Computed values

Formula	Symmetry	Case	Functional	Remark	Result	experiment
VSe₂	P3̄m1	2D slab, 1 layer	PBE+D3(BJ)	not the ground state	density of states N(E) averaged over approximately EF ± 0.2 eV 0.545 states/eV per atom; spin polarisation near the Fermi level -15.19 %; highest spin moment of any atom 0.522 μB	-
Sc2InAlO6	R3	Hf substituting for Sc (site 1 of 2), 1 in 8	DFT-PBEsol	-	calculated largest energy gap near the Fermi level 3.118 eV; calculated E_LUMO − E_HOMO 0.000 eV	-
Sc₂BiO₄Cl	P4/mmm	P_O, 25% P	DFT-PBEsol	doubtful	net μ_spin per cell 0.500 μB; highest spin moment of any atom 0.160 μB	-
2H-AlP	-	(101̄0) face, 10.0 Å film	DFT-PBEsol	-	E_vac − E_CBM 3.98 eV	-
CuPt-ordered Ga2AsSb	R3m	(11-20) surface, 4.2 Å film	DFT-PBE	-	E_vac − E_CBM 3.72 eV	-
CaAgGaSb₂	P3m1	-	PET-OMAD-S (machine-learned potential)	-	V/N 26.1 Å^3/atom	-
WC-type MoN	P6̄m2	(112̄0) face, 7.2 Å film	DFT (LDA)	-	density of states N(E) averaged over approximately EF ± 0.2 eV 0.692 states/eV per atom	-
B1 KCl	-	(001) face, 9.3 Å film	PBE+D3(BJ)	-	E_vac − E_VBM 6.21 eV	KCl (Fm-3m): ionisation energy 8.6 eV (slow-electron absorption)
rock-salt MnO	Fm-3m	(001) surface, 13.3 Å film	DFT (LDA)	not the ground state	E_vac − EF 2.82 eV	-
ordered Ga₀.₅Al₀.₅N	R3m	(112̄0) face, 9.4 Å film	optB86b-vdW	doubtful: it includes the strain energy of another functional's geometry	surface energy per unit area 2.35 J/m²	-
Nb₄VC₂N₃	P6̄m2	Mn_V, 1 in 4	SevenNet-0 (machine-learned potential)	-	substitutional energy 1.21 eV	-
SnGe2	P3m1	Al substituting for Ge (next to 4 Sn), 1 in 16	r2SCAN+rVV10	doubtful: it includes the strain energy of another functional's geometry	substitutional energy 0.51 eV	-
Pd₆Pt₂GeSi₇	Pm	-	DFT-PBEsol	-	V/N 14.8 Å^3/atom	-
Al2Si2O7	C2/c	(001) surface, 4.4 Å film	DFT-r2SCAN	-	mean nearest-neighbor separation 1.622 angstrom; z_max − z_min of the slab's atomic positions 3.457 angstrom; shortest nearest-neighbor distance 1.599 angstrom	-
galena (PbS)	-	(001) face, 5.9 Å film	DFT-r2SCAN	-	surface energy per unit area 0.14 J/m²	-
W4Se7Te	P3m1	I substituting for Se (site 2 of 7), 1 in 28	PBE+D3(BJ)	-	substitutional energy 1.76 eV	-